Simulation summary

formula; symmetry; system; functional; V/N [Å³ per atom]; experiment
2H-BaCoO3; -; -1% (0001) biaxial strain; GGA-PBEsol; 12.7; unstrained BaCoO3 (P-6m2): volume = 13.11 Å³/atom (diffraction)
GeSc2Se2Te2; No. 160; under 3 GPa; DFT-LDA; 24.2; -
In2BiBr; Imm2; +0.75% biaxial strain in the (001) plane; GGA-PBEsol; 30.3; -
gamma-N4Si3; No. 227; -; MACE-MPA-0 (machine-learned potential); 8.5; N4Si3 (P63/m): volume = 10.39 Å³/atom (200 K, diffraction)
CaCO3; Ama2; at 5 GPa; DFT-LDA; 10.5; CaCO3 (Ama2) at ambient pressure: volume = 12.22 Å³/atom (diffraction)
N2SiZn; No. 160; -1% (0001) biaxial strain; GGA-PBE; 10.6; -
MnTa2V; No. 10; +2% (001) biaxial strain; MACE-MPA-0 (machine-learned potential); 15.6; -
rock-salt CNb; No. 225; -; SCAN; 11.2; volume = 11.16 Å³/atom (diffraction)
CV2; No. 164; -; GFN1-xTB (tight binding); 10.8; CV2 (Pbcn): volume = 10.99 Å³/atom (diffraction)
CoPt2NiSi4; Pm; -; r2SCAN meta-GGA; 13.4; -
Mn3Ni3Sn2; No. 6; under uniaxial strain of -1.2% in the [100] direction; GGA-PBE; 14.1; -
Zn6SSe5; Cm; -; Stillinger-Weber (force field); 22.3; -